Simulation summary

2H-ScCuO2 (P63/mmc), (11-20) surface, 4.9 Å film by r2SCAN+D3(BJ) => E_surf 1.50 J/m²
monoclinic WVSi4(110) surface (C2/m), film thickness 11.9 Å by DFT-PBE => average distance from each atom to its closest neighbor 2.543 Å, slab thickness between the outermost nuclei 10.65 Å, shortest nearest-neighbor distance 2.482 Å
cubic Co (Fd-3m) by DFT-PBE => total magnetic moment per atom 1.72 μB/atom [measured: Co (P63/mmc): saturation moment per atom 1.7 μB (bulk)]
monoclinic Al6NbTa (C2/m) by DFT-PBEsol => DOS within ~0.2 eV of E_F 0.140 states/eV per atom
monoclinic Ni2Mo2W (C2/m) by DFT-PBE => volume 13.9 Å^3/atom
monoclinic AlSc3N4 (C2/m), neutral missing aluminum atom (v_Al), 32-site supercell by DFT-HSE06 (remark: doubtful: the moment doesn't fit the electron count, so bands are partly filled on this k-mesh) => computed largest spacing between adjacent energy levels near the Fermi level 1.087 eV, computed HOMO-LUMO gap 0.000 eV, net spin magnetisation per cell 2.248 μ_B, largest single-site spin moment (m_max) 0.310 μ_B
wurtzite ZnSe by PET-MAD-S 1.6 (machine-learned potential) => volume 22.8 Å^3/atom [measured: volume 22.39 Å³/atom (diffraction)]
orthorhombic NbCuCs2Se4(100) surface (Fddd), film thickness 5.7 Å by DFT-PBEsol => CBM depth below vacuum 3.66 eV
rhombohedral AlGa2In2As5(11-20) surface (R3m), film thickness 6.2 Å by PET-OMat-S (machine-learned potential) => E_surf 0.53 J/m²
NiGaS2Br2 (Pmm2), sheet, 2 layers by DFT-r2SCAN => DOS within ~0.2 eV of E_F 0.349 states/eV per atom, spin polarisation near the Fermi level 60.97 %, largest single-site spin moment (m_max) 0.184 μ_B
LiC6 (P6/mmm), Cu substituting for Li, under -3% of biaxial strain in the (0001) plane, 1 in 6 by SevenNet-l3i5 (machine-learned potential) => ΔE_sub 1.90 eV
monoclinic SnGe7Se8 (Cm) by r2SCAN+rVV10 => lattice parameter along the a axis 9.089 Å, b-axis length 7.682 Å, c-axis length 11.04 Å
monoclinic WZnO4(001) surface (P2/c), film thickness 9.8 Å by DFT-PBE => computed minimum direct energy gap 3.131 eV
monoclinic AlMo2WN4(010) surface (Cm), film thickness 6.2 Å by DFT-PBE => E_surf 1.08 J/m²
monoclinic Pd3MgN3F3 (Pm) by DFT-PBE => DOS within ~0.4 eV of E_F 0.398 states/eV per atom
Hf2NbTa2C5 (Imm2) by DFT-PBE => volume 11.7 Å^3/atom
langasite-type Sr3Ga3Si2TaO14, neutral strontium interstitial (Sr_i), 46-site supercell by HSE06@PBE => computed largest spacing between adjacent energy levels near the Fermi level 3.624 eV, computed HOMO-LUMO gap 3.624 eV
orthorhombic Pb2MoZrHf2(001) surface (Immm), film thickness 7.6 Å by DFT-PBE (remark: doubtful: it includes the strain energy of another functional's geometry) => E_surf 0.53 J/m²
monoclinic Sn2GeSe6 (C2/m), nanosheet, layer number N = 1 by PBE+D3 (remark: doubtful: it includes the strain energy of another functional's geometry) => E_form -0.16 eV/atom
rhombohedral Al3Ga2P4As (R3m) by DFT-PBEsol => bulk elastic modulus 83 GPa
CsCl-type LiAg (Pm-3m), (110) surface, 13.4 Å film by DFT-r2SCAN => vacuum work function 3.48 eV
tetragonal ZnMgO2 (P-4m2), neutral antisite magnesium on the zinc sublattice (Mg_Zn), 64-atom cell, chemical potentials of the pure elements by DFT-PBE => E_f -2.32 eV
MnZnTe2 (R3m), (11-20) surface, 6.5 Å film by DFT-PBEsol (remark: not the ground state) => average distance from each atom to its closest neighbor 2.610 Å, slab thickness between the outermost nuclei 4.758 Å, shortest nearest-neighbor distance 2.573 Å
ScHO2 (Cmc21), sheet, 3 layers by rev-vdW-DF2 => cleavage energy E_cl 0.80 J/m²
rhombohedral Pb5S4Se (R-3m) by DFT-r2SCAN (remark: doubtful: it includes the strain energy of another functional's geometry) => E_form -0.69 eV/atom
Al3GaP2N2 (Cmc21) by PET-MAD-S 1.6+D3(BJ) (machine-learned potential) => G_H 73.42 GPa, Hill-averaged Young's modulus 185.7 GPa, Γ-point frequency of the computational cell's topmost phonon branch 687.3 cm-1, enthalpy of mixing ΔH_mix from the P63mc end members Al3GaN4 and Al3GaP4 208.1 meV per atom, Hill-averaged Poisson ratio 0.265, empirically estimated Vickers hardness 11.09 GPa
monoclinic Sn4Se3S5 (Cm) by DFT (LDA) => conduction-band effective mass 0.43 m₀
IrNiSi2 (Pmm2), (110) surface, 4.5 Å film by DFT-PBEsol => average distance from each atom to its closest neighbor 2.330 Å, slab thickness between the outermost nuclei 2.493 Å, shortest nearest-neighbor distance 2.295 Å
tetragonal TaHfC2 (P4/mmm) by MACE-MPA-0 (machine-learned potential) => min. optical phonon freq. at Γ (imag. as negative) 140.0 cm-1
Pt2SSe2Te (Pm), neutral Se vacancy (site 1 of 2), 24-atom cell by rev-vdW-DF2 => DOS within ~0.4 eV of E_F 0.356 states/eV per atom
AuCu3Sn4 (C2/m), (010) surface, 6.3 Å film by RPBE => DOS within ~0.2 eV of E_F 0.477 states/eV per atom
rhombohedral Al2InScO6 (R3) by HSEsol => computed largest spacing between adjacent energy levels near the Fermi level 4.960 eV, computed HOMO-LUMO gap 4.960 eV